First-principles data

- NaY3SiS7 (space group P63): HSE06 theoretical bandgap 3.17 eV
- Ti2Se2S (space group R-3m): r2SCAN theoretical bandgap 0.00 eV
- BeN3Cl (space group #13): r2SCAN+rVV10 theoretical bandgap 4.39 eV
- ZnS2O4 (space group C2/c): r2SCAN+rVV10 theoretical bandgap 2.03 eV
- BiAgP2S6 (space group #149): DD-r2SCANH with spin-orbit coupling theoretical bandgap 2.51 eV [expt.: BiAgP2S6 (P-1): band gap = 1.7 eV (powder, 295 K, diffuse reflectance)]
- potassium lutetium sulfide (KLuS2) (space group #166): HSE06+D3 theoretical bandgap 3.20 eV [expt.: optical gap = 4.03 eV (at room temperature, by photoluminescence excitation, on Eu-doped single-crystalline platelets)]
- RbHIBr (space group #160): r2SCANh theoretical bandgap 5.24 eV
- PdCa2LiH6 (space group #225): r2SCAN theoretical bandgap 0.00 eV
- PdK2H4 (space group #139): HSE06 theoretical bandgap 3.93 eV
- aluminum arsenate (AlAsO4) (space group #65): HSE06 theoretical bandgap 3.58 eV
- SnCdTeO6 (space group #149): DD-r2SCANH with spin-orbit coupling theoretical bandgap 4.45 eV
- CsTa2O5F (space group Imma): HSE06 theoretical bandgap 4.46 eV
- Pt2PdIr2Li5 (space group #38): r2SCAN+rVV10 theoretical bandgap 0.00 eV
- RbZn2AsTe (space group I4mm): HSE06 theoretical bandgap 1.60 eV
- Ag3I2Cl (space group #160): HSE06 theoretical bandgap 2.37 eV
- SrLi2F4 (space group #97): r2SCAN theoretical bandgap 7.90 eV
- CaSrI2Br2 (space group #12): HSE06 theoretical bandgap 4.91 eV
- BeHCO (space group P3m1): optB86b-vdW theoretical bandgap 2.60 eV
- ThLaB2N2 (space group #12): r2SCAN theoretical bandgap 0.00 eV
- K2MgCl4 (space group I4/mmm): optB86b-vdW theoretical bandgap 4.94 eV
- Ga4PtGe3Te6 (space group #164): r2SCAN+rVV10 theoretical bandgap 0.40 eV
- RbClF2 (space group I4/mcm): HSE06 theoretical bandgap 5.15 eV
- Hg3CuTe2I3 (space group #1): HSE06 theoretical bandgap 1.59 eV
- CuGe2P3 (space group Cc): HSE06 theoretical bandgap 0.64 eV [expt.: CuGe2P3 (phase not stated): band gap = 0.9 eV (298 K)]